GGA-PBEsol predicts that LaSbSc2O6 (R32, No. 155) has a cell length a of 5.701 Å, a cell parameter along the c axis of 13.71 Å, a mass per unit volume of 5.762 g/cm^3 and an average distance from each atom to its closest neighbor of 2.119 Å. GGA-PBE gives FeCrSc2O6 (R3, No. 146) a mass per unit volume of 4.477 g/cm^3, an average distance from each atom to its closest neighbor of 1.985 Å, a cell length a of 5.195 Å, a cell parameter along the c axis of 13.98 Å and a mean Cr-site bond distance (CN = 6) of 1.989 Å. HSE06@PBE predicts that PbCsCl3 (R3m, No. 160) (+1% biaxial strain in the (0001) plane) has a calculated energy gap of 2.46 eV. GGA-PBE predicts that Pd2SeTe (P-6m2) (remark: without LO-TO splitting) has an ω_max(Γ) of 173 cm-1. revPBE gives PtMg2Li (Fm-3m, No. 225) a lowest zone-center optical phonon frequency (negative if imaginary) of 148.9 cm-1. rVV10 predicts that CuTi (P6_3/mmc, No. 194) has a lowest zone-center optical phonon frequency (negative if imaginary) of 122.3 cm-1. MS2 gives wurtzite BN a V/N of 5.9 Å3/atom. As measured, BN (F-43m) has a volume of 5.91 Å³/atom (diffraction). GGA-PBEsol predicts that Pb2CaPSb (P3m1, No. 156) has a mass per unit volume of 6.781 g/cm^3, an average distance from each atom to its closest neighbor of 2.891 Å, a cell length a of 4.223 Å, a cell parameter along the c axis of 9.629 Å and a mean distance between the Pb site and its first-shell neighbors of 3.013 Å.